Simulation summary

YBi2Se4 [R-3m] was studied in r2SCAN+D4, from the Fermi surface, where its mean plasma energy ħω_p equals 2.39 eV.
MgAlPS [R3m, #160] (temperature: 300) was studied in r²SCAN, where its phonon thermal conductivity along the c axis at room temperature from r2SCAN Boltzmann transport calculations equals 32.12 W/m-K.
calcium metatantalate (CaTa2O6) [P-31m, #162] (gap: HSE06, wavelength: 589, thickness: 500) was studied in r2SCAN with independent particles and HSE06's gap, at long wavelengths, where its n(0) (IPA) equals 1.98 and its long-wavelength birefringence in the independent-particle approximation equals 0.135.
beryllium polonide (BePo) [P6_3mc, #186] (temperature: 300, mass of: Po, mass: 127.6) was studied in Boltzmann equation in r2SCAN, with Po's mass set to 127.6, where its off-diagonal share of the phonon thermal conductivity at room temperature from r2SCAN Boltzmann transport with one atomic species assigned a different mass equals 0.03 %, its r2SCAN BTE 4ph share of heat-carrying phonon scattering at room temperature with mass substitution on one element equals 28.7 %, its phonon mean free path at 50% cumulative lattice thermal conductivity at room temperature (BTE, r2SCAN, one element's mass changed) equals 237.7 nm, its κL along a at room temperature (BTE, r2SCAN, one element's mass modified) equals 73.58 W/m-K, its b-axis lattice thermal conductivity at room temperature (BTE, r2SCAN) with the atomic mass of one element changed equals 73.58 W/m-K and its c-axis lattice thermal conductivity at room temperature from the Boltzmann transport equation in r2SCAN with the atomic mass of one element altered equals 73.20 W/m-K.
TaSbN2 [R-3m, #166] was studied in r2SCAN+rVV10, where its ΔEf equals -0.6 eV atom⁻¹.
Within r2SCAN+rVV10, Ba3NTe [P63/mmc] (remark: the magnetic order is undecided) is found to have a max. atomic moment of 0.02 μB, a saturation magnetic polarisation Js of 0.02 T and an unsigned degree of spin polarisation at EF of 3 %.
Within HSE06, α-manganese monotelluride (wavelength: 248) is found to have an index of refraction at λ = 248 nm (HSE06) of 2.52 and an optical birefringence at a wavelength of 248 nm based on the HSE06 electronic structure of 0.196.
silver metasilicate (Ag2SiO3) [Cmc2_1, #36] was studied in HSE06, where its computed energy gap equals 1.7 eV.
Sr4YN3 [R-3m] (spin-orbit: if heavy) was studied in r²SCAN, where its electrical resistivity due to phonon scattering at room temperature along the least resistive direction equals 4.64 uOhm cm, its ratio of the resistivity along the least conductive direction to that along the most conductive equals 190.86, its Ziman resistivity ρe-ph at T = 77 K (r²SCAN plus SOC correction, if any) equals 0.88 uOhm cm, its relative increase in electron-phonon resistivity with temperature at room temperature in r²SCAN (spin-orbit correction included, if any) equals 0.394 % per K, its Drude relaxation time at room temperature (r2SCAN, with any spin-orbit correction) equals 120.4 fs and its plasma frequency (r2SCAN, with any SOC correction) equals 2.42 eV.
LiZnGe2N4 [I-4, #82] was studied in r2SCAN+rVV10, where its ΔEf equals -0.2 eV atom⁻¹.
Within r²SCAN, BaMgPt2O6 [P-31m, #162] is found to have a mean atomic volume of 15 Å³/atom.
Within r²SCAN, the (11-20) face of Mn3Co2Ni [P-3m1, #164] is found to have a work function Φ of 4.3 eV.
Within r²SCAN, the (11-23) face of Pb3Sb4O9 [R3c, #161] is found to have a specific surface energy of 0.3 J/m2.
Within r2SCAN+rVV10, the (102) surface of SOF2 [P21/c] is found to have a specific surface energy of 0.1 J/m2.
Within r²SCAN, Ti3WIr4 [I4/mmm] is found to have a bulk modulus B0 of 272 GPa.
Ca4ZnGa3 [Pmm2, #25] was studied in r²SCAN, where its shear modulus μ equals 23 GPa and its modulus of elasticity in tension equals 58 GPa.
TlFeO2 [Pnma, #62] was studied in r2SCAN+U, where its max. atomic moment equals 3.68 μB, its saturation magnetic polarisation Js equals 0.00 T and its E(lowest non-FM order) − E(FM) equals -329.3 meV per magnetic atom.
Within HSE06, CsRbHfO3 [Pnma] (temperature: 300) is found to have a highest principal lattice thermal conductivity at room temperature from the Peierls–Boltzmann equation with the HSE06 hybrid functional of 1.98 W/m-K, an isotopically pure mean κL at room temperature (HSE06, BTE) of 1.19 W/m-K, a fraction of the scattering of heat-carrying phonons arising from four-phonon (4ph) processes in an HSE06 Boltzmann transport calculation at room temperature of 15.9 %, a HSE06 BTE mean free path Λ50 at 50% thermal conductivity accumulation at room temperature of 2.4 nm, a 300 K lattice thermal conductivity (LTC) along a from the Peierls–Boltzmann equation using HSE06 of 0.83 W/m-K and a HSE06-BTE κl ∥ b at room temperature of 1.98 W/m-K.
The (2-1-12) face of NaLu6Sn2N9 [P-31m, #162] was studied in r2SCAN+rVV10, where its specific surface energy equals 1.4 J/m2.
AgGaTe2 [I-42d] was studied in r2SCAN+rVV10, where its shear modulus μ equals 17 GPa and its modulus of elasticity in tension equals 47 GPa.
Within r²SCAN, the (101) face of ThV4O12 [Pbcn, #60] is found to have a VBM depth below vacuum of 8.5 eV.
Ta3WOs [I4mm, #107] was studied in r²SCAN, where its mean atomic volume equals 17 Å³/atom.
Within r²SCAN, K2BaSnSeS3 [Cc, #9] is found to have an e33,max of 0.69 C/m2, a maximum piezoelectric voltage constant g33 of 421.9 mV m/N, a maximum thickness-extensional electromechanical coupling k_t² of 15.1 %, a largest squared coupling factor of the thickness-shear mode of 41.3 %, a maximum e31,f of 1.11 C/m2 and a maximum piezoelectric energy-harvesting FOM (e31,f)²/(ε_0ε_r) of 10.1 GPa.
BiTh3Te2 [P4/mmm, #123] was studied in r2SCAN+rVV10, where its mean atomic volume equals 29 Å³/atom.
Within r²SCAN, LaCuAsO [P4/nmm, #129] is found to have an optical transmission window width above the lowest-energy plasmon of 0.56 eV, a width of the energy window where the principal components of Re ε differ in sign of 0.71 eV, a C* of 5, a L* of 59, an a* (+ red, − green) of -3 and a CIE 1976 colour parameter b* of -3.
Within r2SCAN+rVV10, In3SnO6 [P-1, #2] is found to have a net magnetic moment μ of 0.0 μB/atom.
MnP-type palladium monosilicide was studied in r²SCAN, where its mean atomic volume equals 15 Å³/atom. In experiments on it, the volume is 14.51 Å³/atom (diffraction).
Within r2SCAN+U, the (20-1) face of Cu2Ta4O11 [C2/c, #15] is found to have a specific surface energy of 1.2 J/m2.
Within HSE06, MgCd3Sb8 [C222] is found to have a computed smallest valence-to-conduction band separation at the same k-point of 0.72 eV.
Within HSE06, Cu2CdSiTeSe3 [Cm, #8] is found to have a computed smallest valence-to-conduction band separation at the same k-point of 1.42 eV and a computed Eg^SOC of 1.29 eV.
Ra4Ba4PtHf7O24 [P-3m1] was studied in r²SCAN, where its shear modulus μ equals 76 GPa and its modulus of elasticity in tension equals 194 GPa.
Al5(SH)S7 [P1, #1] was studied in r²SCAN, where its reflectivity at 58.4 nm (TDDFT) equals 7.1 %, its reflectivity at 30.4 nm (TDDFT) equals 0.18 %, its 1/α at 58.4 nm (TDDFT) equals 24.6 nm and its 1/α at 30.4 nm (TDDFT) equals 430.4 nm.